Simulation summary

AlIn2Y (P4/mmm) was studied in r2SCAN meta-GGA, where its lowest q = 0 optical phonon frequency ν_opt (minus sign if imaginary) equals 95.97 cm-1, its basal-plane ρ_e-ph at 300 K equals 12.36 μΩ-cm, its phonon-limited electrical resistivity ρ_c at 300 K equals 14.28 μΩ-cm, its λ equals 0.438 and its electronic mean free path ℓ at 300 K equals 9.996 nm.
Within GGA-PBEsol, Sr2TiSnO6 (C2/m) is found to have a computed smallest valence-to-conduction band gap at the same k-point of 3.040 eV.
cubic strontium dichloride (+2.4% biaxial strain in the (111) plane) was studied in r2SCAN meta-GGA, where its lowest q = 0 optical phonon frequency ν_opt (minus sign if imaginary) equals 124.8 cm-1, its lattice thermal conductivity (κ_xx + κ_yy + κ_zz)/3 at 300 K equals 2.063 W/(m K), its in-plane (⊥ c) lattice thermal conductivity at 300 K equals 1.938 W/(m K), its lattice thermal conductivity parallel to c (300 K) equals 2.312 W/(m K) and its directionally averaged lattice thermal conductivity at 300 K without isotope scattering equals 2.072 W/(m K). Experiment gives unstrained SrCl2 (Fm-3m) a thermal conductivity of 2.3 W/(m K) (300 K) and a thermal conductivity of 2.2074 W/(m K) (ceramic, 299.01 K, 99% dense, hot pressed with 3 vol% TiO2, corrected for radiation and TiO2, radial heat flow).
TaCs2SBr5 (I4mm) was studied in HSE06+BSE, where its E_b^exc of the direct-exciton ground state equals 1.498 eV.
Within optB86b-vdW, BiMgCa (I4/mmm) is found to have a V/N of 27.8 A^3/atom.
Sn2Al3PtY3 (P-62m) was studied in optB88-vdW, where its formation energy equals -0.83 eV per atom.
Within SOGGA, ordered Mo0.5W0.5O2 (P4/mmm) (remark: doubtful: a missing or small moment may come from starting with too little spin, or none) is found to have a highest zone-center phonon frequency of the computed cell of 586.3 cm-1 and a highest spin magnetic moment among all atomic sites of 1.659 Bohr magnetons.
OsYNaH6 (F-43m) (at 8 GPa) was studied in GGA-PBEsol (remark: without LO-TO splitting), where its highest phonon wavenumber at q = 0 (without LO–TO splitting) equals 1992 cm-1.